Crystal	Symmetry	System	expt.	Theory	Remark	Result
Al2Ga2N2PAs	Pm	1 + 1 superlattice	-	PBEsol	-	volume 15.7 Å3/atom
PbSe	-	sheet, two layers, turned 180°, Pb over Pb	-	rev-vdW-DF2	-	a-axis lattice constant 4.066 Å; ⟨d_NN⟩ 2.824 Å; thickness between the outermost atoms 5.990 Å; vertical separation of the two layer centers 4.420 Å
TaWSiGe	Pmm2, orthorhombic	(2+2) SL	-	PBE	-	volume 16.1 Å3/atom
Mg2STe	R3m, rhombohedral	-	-	HSE06	-	theoretical energy gap 2.31 eV
Mg2Co2N	P4/mmm, tetragonal	-	-	rSCAN	not the ground state	N(E) within ~0.4 eV of E_F 0.430 states/eV per atom; electron spin polarization in an energy window around E_F -31.45 %; maximum spin magnetic moment on a single atom 1.858 μ_B
IrNi3	R-3m	-	-	LDA	-	net magnetization 0.53 Bohr magnetons per atom
In2AlN3	P3m1, trigonal	-	-	PBEsol	-	ρ_calc 6.003 g/cc; ⟨d_NN⟩ 2.017 Å; a-axis lattice constant 3.377 Å; c-axis length 8.366 Å; average nearest-neighbor distance around Al (CN = 4) 1.982 Å
MnCoPt2Pd2Ni2	Pmmm, orthorhombic	(1+1) SL	-	PBEsol	-	theoretical energy gap 0.00 eV
CrMoNi6	Pmm2	1 + 1 superlattice	-	PBE	-	N(E) within ~0.4 eV of E_F 1.074 states/eV per atom; electron spin polarization in an energy window around E_F 21.60 %; maximum spin magnetic moment on a single atom 1.776 μ_B
Sb2Se2Te	-	2D form, bilayer, parallel stacking, Se over Se	-	PBE+D3(BJ)	doubtful	ionization potential 4.57 eV
NbVW2Ge4Si4	Pmmm	1 + 1 superlattice	-	PBEsol	-	N(E) within ~0.4 eV of E_F 0.320 states/eV per atom
face-centered cubic Pd	-	-	a = 3.891 Å, density 12 g/cm³ (near STP)	PBEsol	-	a-axis lattice constant 3.873 Å; ρ_calc 12.16 g/cc; ⟨d_NN⟩ 2.739 Å; average nearest-neighbor distance around Pd (CN = 12) 2.739 Å
NbRu2Al	P4/mmm, tetragonal	-	-	PBE	doubtful: the average over energy may be far from the value at the Fermi level itself, and can even change the other way	N(E) within ~0.4 eV of E_F 0.334 states/eV per atom
SnSTe	-	sheet, two layers, parallel, Te over Sn	-	optB86b-vdW	-	N(E) within ~0.2 eV of E_F 0.412 states/eV per atom; interlayer binding energy of the bilayer 0.369 J/m2
MoTe2	-	2D form, double layer, interlayer rotation 180°, Te–Te eclipsed across the interface	-	optB88-vdW	-	electron affinity 4.04 eV
Cu2Co2N	P4/mmm, tetragonal	-	-	rSCAN	-	net magnetization 0.64 Bohr magnetons per atom
NbWRe2P4	Pmm2, orthorhombic	(1+1) SL	-	PET-OMAD-S (machine-learned potential)	-	E_f -0.52 eV atom⁻¹
In2GaAlAs2P2	Cm	4 + 4 superlattice	-	PBE+D3	-	theoretical energy gap 0.58 eV
PdPtGeSi	Pmc21	1 + 1 superlattice	-	PBE	-	volume 16.0 Å3/atom
Ta2CN	P-62m	1 + 1 superlattice	-	LAK	-	theoretical energy gap 0.00 eV
InGaAl2As3Sb	P1, triclinic	(1+1) SL	-	PBE	-	direction-averaged hole mass m_h (harmonic mean) 0.134 m_e
double perovskite Ba2MnWO6	-	-	ordered moment 4.5 μB (cubic double perovskite, for Mn, 2 K, neutron powder diffraction)	RPBE	-	maximum spin magnetic moment on a single atom 4.078 μ_B
InTe	-	2D form	-	LDA (VWN)	-	theoretical direct gap E_g,dir 1.587 eV
CrN	P63/mmc	-	-	LDA	-	theoretical energy gap 0.00 eV